Computed values

MACE-MPA-0 (machine-learned potential) gives rhombohedral In₄GaAl₂As₇ (R3m) a Voigt–Reuss–Hill shear modulus of 23.28 GPa, an E_Hill of 61.38 GPa, a single-crystal elastic constant C11 of 94.60 GPa, a single-crystal elastic constant C12 of 40.10 GPa, a single-crystal elastic constant C13 of 32.96 GPa and a single-crystal elastic constant C33 of 106.2 GPa.

PET-OMat-S+D3(BJ) (machine-learned potential) gives monoclinic ordered AlP₀.₅As₀.₅ (Cm) a Voigt–Reuss–Hill shear modulus of 42.48 GPa, an E_Hill of 108.5 GPa, a Poisson's ratio (Voigt–Reuss–Hill average) of 0.278, a Vickers hardness predicted by an empirical model of 6.414 GPa, a longitudinal wave speed c_L in a polycrystal of 6.678 km s⁻¹ and a speed of sound (shear waves, polycrystal) of 3.706 km s⁻¹.

PET-OMat-S (machine-learned potential) predicts that trigonal RuCo₈Ni (P3m1) has a Voigt–Reuss–Hill shear modulus of 97.21 GPa, an E_Hill of 246.8 GPa, a single-crystal elastic constant C11 of 325.3 GPa, a single-crystal elastic constant C12 of 128.0 GPa, a single-crystal elastic constant C13 of 91.24 GPa and a single-crystal elastic constant C33 of 333.0 GPa.

GFN1-xTB (tight binding) predicts that Cu has a Voigt–Reuss–Hill shear modulus of 17.60 GPa, an E_Hill of 48.85 GPa, a single-crystal elastic constant C11 of 86.33 GPa, a single-crystal elastic constant C12 of 65.28 GPa, a single-crystal elastic constant C44 of 24.85 GPa and a Poisson's ratio (Voigt–Reuss–Hill average) of 0.387. Experimentally, Cu (Fm-3m) has a shear modulus of 44 GPa (approximate), a Young's modulus of 125 GPa (fcc), a C11 of 168.4 GPa (fcc), a C12 of 123.9 GPa (single crystal, 293 K, adiabatic), a C44 of 75.3 GPa (cubic, single crystal, 298 K, adiabatic) and a Poisson's ratio of 0.35 (annealed).

SevenNet-0 (machine-learned potential) gives orthorhombic CoAuSi₂ (Pmn2₁) (remark: doubtful: it relaxed to a cell whose proportions differ from the given one's by over 8%) a Voigt–Reuss–Hill shear modulus of 28.54 GPa, an E_Hill of 79.98 GPa, a Poisson's ratio (Voigt–Reuss–Hill average) of 0.401, a longitudinal wave speed c_L in a polycrystal of 4.361 km s⁻¹, a speed of sound (shear waves, polycrystal) of 1.772 km s⁻¹ and a Θ_D (elastic) of 246.3 K.

MACE-MPA-0 (machine-learned potential) gives rhombohedral Mg₄Zn₃O₇ (R3̄m) a Voigt–Reuss–Hill shear modulus of 79.77 GPa, an E_Hill of 205.1 GPa, a single-crystal elastic constant C11 of 290.6 GPa, a single-crystal elastic constant C12 of 100.2 GPa, a single-crystal elastic constant C13 of 87.25 GPa and a single-crystal elastic constant C33 of 306.6 GPa.

MACE-MPA-0 (machine-learned potential) predicts that Th2CoN3 (Immm) has a Voigt–Reuss–Hill shear modulus of 78.52 GPa, an E_Hill of 206.4 GPa, a maximum zone-centre vibrational frequency of the computational cell of 527.2 cm⁻¹, a Poisson's ratio (Voigt–Reuss–Hill average) of 0.314, a longitudinal wave speed c_L in a polycrystal of 5.136 km s⁻¹ and a speed of sound (shear waves, polycrystal) of 2.674 km s⁻¹.

r2SCAN+D3(BJ)-ATM gives monoclinic HfSi₃O₈ (P2/m) a Voigt–Reuss–Hill shear modulus of 178.4 GPa, an E_Hill of 444.2 GPa, a Poisson's ratio (Voigt–Reuss–Hill average) of 0.245, a longitudinal wave speed c_L in a polycrystal of 9.306 km s⁻¹ and a speed of sound (shear waves, polycrystal) of 5.410 km s⁻¹.

PW91 gives wurtzite InSb (P63mc) (remark: doubtful) a Voigt–Reuss–Hill shear modulus of 18.29 GPa, an E_Hill of 47.11 GPa, a single-crystal elastic constant C11 of 63.01 GPa, a single-crystal elastic constant C12 of 28.52 GPa, a single-crystal elastic constant C13 of 18.94 GPa and a single-crystal elastic constant C33 of 75.01 GPa. Experimentally, InSb (F-43m) has a shear modulus of 23 GPa (isotropic average). Experimentally, InSb (zincblende, F-43m) has a Young's modulus of 61.9 GPa (isotropic polycrystal average).

PET-OMAD-S (machine-learned potential) gives cubic Pt₇Au (Fm3̄m) a Voigt–Reuss–Hill shear modulus of 41.05 GPa, an E_Hill of 116.6 GPa, a single-crystal elastic constant C11 of 280.0 GPa, a single-crystal elastic constant C12 of 227.3 GPa and a single-crystal elastic constant C44 of 55.27 GPa.

PET-OMat-S (machine-learned potential) gives rhombohedral RuCo₄Si₁₀ (R3̄m) a Voigt–Reuss–Hill shear modulus of 64.09 GPa, an E_Hill of 169.9 GPa, a single-crystal elastic constant C11 of 242.1 GPa, a single-crystal elastic constant C12 of 111.8 GPa, a single-crystal elastic constant C13 of 125.1 GPa and a single-crystal elastic constant C33 of 253.4 GPa.

SevenNet-l3i5+D3(BJ) (machine-learned potential) predicts that trigonal ordered Cd₀.₇₅Hg₀.₂₅Se₀.₅Te₀.₅ (P3m1) has a Voigt–Reuss–Hill shear modulus of 10.03 GPa, an E_Hill of 27.86 GPa, a single-crystal elastic constant C11 of 54.18 GPa, a single-crystal elastic constant C12 of 38.77 GPa, a single-crystal elastic constant C13 of 30.10 GPa and a single-crystal elastic constant C33 of 68.98 GPa.

PBEsol gives Pb3S2Se (P-3m1) a Voigt–Reuss–Hill shear modulus of 32.02 GPa, an E_Hill of 81.12 GPa, a single-crystal elastic constant C11 of 98.81 GPa, a single-crystal elastic constant C12 of 30.04 GPa and a single-crystal elastic constant C13 of 45.20 GPa.

MACE-MPA-0 (machine-learned potential) gives tetragonal NbMnN (I4̄m2) a Voigt–Reuss–Hill shear modulus of 78.22 GPa, an E_Hill of 192.6 GPa, a single-crystal elastic constant C11 of 318.6 GPa, a single-crystal elastic constant C12 of 110.3 GPa, a single-crystal elastic constant C13 of 61.63 GPa and a single-crystal elastic constant C33 of 118.7 GPa.

optB88-vdW predicts that half-Heusler ZrPdSn has a Voigt–Reuss–Hill shear modulus of 52.63 GPa, an E_Hill of 137.0 GPa, a single-crystal elastic constant C11 of 174.2 GPa, a single-crystal elastic constant C12 of 85.38 GPa and a single-crystal elastic constant C44 of 58.98 GPa.

PET-OMAD-S (machine-learned potential) predicts that Sn3PtS8 (R-3m) has a Voigt–Reuss–Hill shear modulus of 23.62 GPa, an E_Hill of 59.35 GPa, a single-crystal elastic constant C11 of 71.64 GPa, a single-crystal elastic constant C12 of 23.27 GPa, a single-crystal elastic constant C13 of 22.56 GPa and a single-crystal elastic constant C33 of 86.82 GPa.

PET-MAD-S 1.6 (machine-learned potential) predicts that hexagonal ordered Ta₀.₅Nb₀.₅C (P6̄) has a Voigt–Reuss–Hill shear modulus of 146.5 GPa, an E_Hill of 371.7 GPa, a single-crystal elastic constant C11 of 423.7 GPa, a single-crystal elastic constant C12 of 202.5 GPa, a single-crystal elastic constant C13 of 135.6 GPa and a single-crystal elastic constant C33 of 627.8 GPa.

PET-MAD-S 1.6+D3(BJ) (machine-learned potential) gives rhombohedral Mg₃WO₆ (R3̄) a Voigt–Reuss–Hill shear modulus of 72.63 GPa, an E_Hill of 186.8 GPa, a single-crystal elastic constant C11 of 255.0 GPa, a single-crystal elastic constant C12 of 98.15 GPa, a single-crystal elastic constant C13 of 99.39 GPa and a single-crystal elastic constant C33 of 212.2 GPa.

MACE-MPA-0 (machine-learned potential) predicts that cubic KAlZr₂O₆ (Fm3̄m) has a Voigt–Reuss–Hill shear modulus of 55.87 GPa, an E_Hill of 147.7 GPa, an energy relative to the Amm2 phase of 571.5 meV per atom, a Poisson's ratio (Voigt–Reuss–Hill average) of 0.321, a longitudinal wave speed c_L in a polycrystal of 7.378 km s⁻¹ and a speed of sound (shear waves, polycrystal) of 3.786 km s⁻¹.

PET-OMat-S (machine-learned potential) predicts that fcc Ti has a Voigt–Reuss–Hill shear modulus of 34.41 GPa, an E_Hill of 91.10 GPa, an energy relative to the P6/mmm phase of 51.78 meV per atom, a Poisson's ratio (Voigt–Reuss–Hill average) of 0.324, a longitudinal wave speed c_L in a polycrystal of 5.350 km s⁻¹ and a speed of sound (shear waves, polycrystal) of 2.731 km s⁻¹. Experiment gives Ti (P63/mmc) a shear modulus of 45 GPa (polycrystal, 298 K, commercial purity, grade 1, typical, torsion), a Young's modulus of 110 GPa (approximate), a Poisson's ratio of 0.32 (298 K), a longitudinal speed of sound of 6070 m/s, or 6.07 km/s (298 K) and a transverse speed of sound of 3.1 km/s.

MACE-MPA-0+D3(BJ) (machine-learned potential) predicts that half-Heusler TiNiSn (F-43m) has a Voigt–Reuss–Hill shear modulus of 55.12 GPa, an E_Hill of 146.5 GPa, a single-crystal elastic constant C11 of 220.1 GPa, a single-crystal elastic constant C12 of 104.0 GPa, a single-crystal elastic constant C44 of 53.28 GPa and a Poisson's ratio (Voigt–Reuss–Hill average) of 0.329. Measurements on it find a shear modulus of 67.5 GPa (half-Heusler, isotropic polycrystal, printed as c44, RUS), a Young's modulus of 171.6 GPa and a Poisson's ratio of 0.271 (half-Heusler, polycrystal, RUS).

PET-OMAD-S (machine-learned potential) predicts that orthorhombic Cd₂HgS₂Se (Imm2) has a Voigt–Reuss–Hill shear modulus of 15.11 GPa, an E_Hill of 41.62 GPa, a Poisson's ratio (Voigt–Reuss–Hill average) of 0.377, a longitudinal wave speed c_L in a polycrystal of 3.556 km s⁻¹, a speed of sound (shear waves, polycrystal) of 1.581 km s⁻¹ and a Θ_D (elastic) of 179.2 K.

PET-MAD-S 1.6+D3(BJ) (machine-learned potential) gives zinc blende ZnS a Voigt–Reuss–Hill shear modulus of 34.41 GPa, an E_Hill of 89.99 GPa, a single-crystal elastic constant C11 of 105.4 GPa, a single-crystal elastic constant C12 of 64.25 GPa and a single-crystal elastic constant C44 of 48.57 GPa. As measured, it has a shear modulus of 31.5 GPa (sphalerite, 298 K), a Young's modulus of 74.5 GPa (Cleartran), a C11 of 103.2 GPa (cubic, single crystal), a C12 of 64.8 GPa (cubic (-43m), single crystal) and a C44 of 46.1 GPa (zincblende, 300 K).

SevenNet-0 (machine-learned potential) predicts that orthorhombic ordered Sn₀.₂₅Ge₀.₂₅Si₀.₅O₂ (Amm2) has a Voigt–Reuss–Hill shear modulus of 126.0 GPa, an E_Hill of 321.6 GPa, a maximum zone-centre vibrational frequency of the computational cell of 904.1 cm⁻¹ and a ΔE relative to the Pmmm configuration of -7.856 meV per atom.